DFT results

Calculations on Al3Ga3P4Sb2 (space group P3m1, no. 156) with DFT-PBEsol yield an elastic constant C44 of 33.58 GPa, a Poisson's ratio (Hill average) of 0.274, a Vickers hardness (empirical estimate) of 5.529 GPa, a longitudinal speed of sound in a polycrystal of 5.454 km/s, a transverse speed of sound in a polycrystal of 3.045 km/s and an elastic Debye temperature of 354.7 K.
Calculations on NaTl2SbO4 (space group I-4, no. 82) with DFT-HSE06 yield a calculated band gap of 3.24 eV.
Calculations on Ge5SnS5Se (space group P3m1, no. 156) (under 6 GPa) with DFT-PBEsol (remark: doubtful) yield a longest distance from S to its first shell of neighbours of 2.770 Å.
With DFT-PBEsol, we obtain for NiCo2NbSi5 (space group P3m1, no. 156) (under uniaxial strain of +1.5% in the [1-100] direction) a density of states within about 0.2 eV of the Fermi level of 0.235 states/eV per atom, an energy relative to the unstrained cell of 1.862 meV/atom and a uniaxial stress, positive in tension of 3.178 GPa.
With HSE06+D3(BJ), we obtain for ScCuP2Se6 (space group P-31c) a calculated smallest direct gap of 1.876 eV.
With BLYP, we obtain for BaAgPTe4 (space group I-4) (remark: doubtful: it includes the strain energy of another functional's geometry) a formation energy of -0.43 eV per atom.
Calculations on GaCo4 (space group I4/m, no. 87) with DFT (LDA) yield a density of states within about 0.2 eV of the Fermi level of 1.383 states/eV per atom, a spin polarisation near the Fermi level of -55.66 %, a shear modulus (Hill average) of 90.83 GPa, a Young's modulus (Hill average) of 241.4 GPa, an elastic constant C11 of 336.4 GPa and an elastic constant C12 of 174.0 GPa.
With HSE06+D3, we obtain for CdI2-type silicon disulfide (space group P-3m1, no. 164) (under 8 GPa) a change in volume of -14.55 %.
With SevenNet-l3i5 (machine-learned potential), we obtain for SnNiPd (space group P4/nmm, no. 129) a formation energy of -0.39 eV per atom.
With DFT-PBEsol, we obtain for Cu2ZnSiS4 (space group Pmn21) (+3% uniaxial strain along [010]) a volume of 17.9 Å³ per atom. When unstrained Cu2ZnSiS4 (Pmn21) is measured, the volume is 18.26 Å³/atom (296 K, diffraction).
With PET-OMat-S (machine-learned potential), we obtain for IrBO3 (space group R-3c, no. 167) a lowest optical phonon at the zone centre (negative if imaginary) of 210.8 cm⁻¹.
With MACE-MPA-0 (machine-learned potential), we obtain for W5V3 (space group Im-3m, no. 229) (under uniaxial strain of +2.4% in the [111] direction, other dimensions fixed) an energy relative to the unstrained cell of 10.62 meV/atom and a uniaxial stress, positive in tension of 9.049 GPa.
With r2SCAN+rVV10, we obtain for Ge2C (space group C2221, no. 20) a density of states within about 0.4 eV of the Fermi level of 0.055 states/eV per atom.
Calculations on niobium disulfide (space group R-3m, no. 166) (biaxial ε∥ = +1.2%, (0001) plane) with r2SCAN+D3(BJ) yield a lattice constant a of 3.411 Å, a lattice constant c of 18.04 Å, a density of 4.304 g/cm³, a mean distance to the nearest neighbour of 2.480 Å, a shortest distance from S to its first shell of neighbours of 2.480 Å and a longest distance from S to its first shell of neighbours of 2.480 Å. Experiment gives unstrained NbS2 (phase not stated) a density of 4.4 g/cm³.
Calculations on Cd2PbSe2Te (space group P3m1, no. 156) (lattice parameters set to PbMg2Se2Te values) with DFT-HSE06 (remark: doubtful) yield a calculated smallest direct gap of 1.122 eV.
With PET-OMAD-S+D3(BJ) (machine-learned potential), we obtain for Rh3IrZr4As4 (space group P-43m, no. 215) a shear modulus (Hill average) of 65.18 GPa, a Young's modulus (Hill average) of 175.4 GPa, an elastic constant C11 of 255.3 GPa, an elastic constant C12 of 157.0 GPa, an elastic constant C44 of 78.73 GPa and a Poisson's ratio (Hill average) of 0.346.
Calculations on InB4N2As3 (space group R3m, no. 160) with rev-vdW-DF2 yield a density of states within about 0.2 eV of the Fermi level of 0.132 states/eV per atom.
Calculations on CuKPb2S2F2 (space group P-4m2, no. 115) with SevenNet-0 (machine-learned potential) yield a lowest optical phonon at the zone centre (negative if imaginary) of -168.0 cm⁻¹.
With DFT-PBEsol, we obtain for barium dititanate (space group C2/m, no. 12) (under 4 GPa) a hole mass (harmonic mean over directions) of 2.699 m_e.
With r2SCAN+D3(BJ), we obtain for C10H8Br2F2Sb2Pt (space group P-1, no. 2) (biaxial ε∥ = +1%, (100) plane) a volume of 13.7 Å³ per atom.
With DFT-r2SCAN, we obtain for AuZn5 (space group Cmmm) a density of states within about 0.2 eV of the Fermi level of 0.252 states/eV per atom.
Calculations on KGeP (space group P63mc) with PET-MAD-S 1.6 (machine-learned potential) yield a bulk modulus of 39 GPa.
With DFT-r2SCAN, we obtain for ZrTi7Au2Ag2 (space group I4mm) (+1.5% biaxial strain in the (001) plane) a volume of 17.7 Å³ per atom.
With HSE03, we obtain for AlCuAg2Sc4 (space group R-3m, no. 166) a density of states within about 0.2 eV of the Fermi level of 0.649 states/eV per atom, a Poisson's ratio (Hill average) of 0.294, a longitudinal speed of sound in a polycrystal of 5.144 km/s, a transverse speed of sound in a polycrystal of 2.776 km/s and an elastic Debye temperature of 342.9 K.
Calculations on PtPdMnO6 (space group P-31c, no. 163) (alternating spin-up and spin-down (0001) planes) with SCAN+rVV10 yield a magnetic moment of 0.00 μB per atom.
With MACE-MPA-0 (machine-learned potential), we obtain for NiRu2OsLa2 (space group C2/m, no. 12) a formation energy of -0.21 eV per atom.
Calculations on Ni2Mo3W3 (space group P4mm, no. 99) with WC yield a density of states within about 0.2 eV of the Fermi level of 0.822 states/eV per atom.
With DFT-HSE06, we obtain for Au4Rh (space group Immm, no. 71) a calculated band gap of 0.00 eV.
Calculations on ZnNiCoO4 (space group Imma, no. 74) (under 2.5 GPa) with DFT-HSE06 yield a magnetic moment of 0.14 μB per atom.
Calculations on Pb2STe (space group Cmmm, no. 65) with DFT-r2SCAN yield a volume of 30.6 Å³ per atom.
With PET-OMat-S (machine-learned potential), we obtain for MoCrW (space group P-4m2) an elastic constant C44 of 72.34 GPa, a Poisson's ratio (Hill average) of 0.375, a longitudinal speed of sound in a polycrystal of 5.176 km/s, a transverse speed of sound in a polycrystal of 2.314 km/s and an elastic Debye temperature of 314.7 K.
Calculations on IrZrAs (space group P4/nmm, no. 129) with optB88-vdW yield a calculated band gap of 0.00 eV.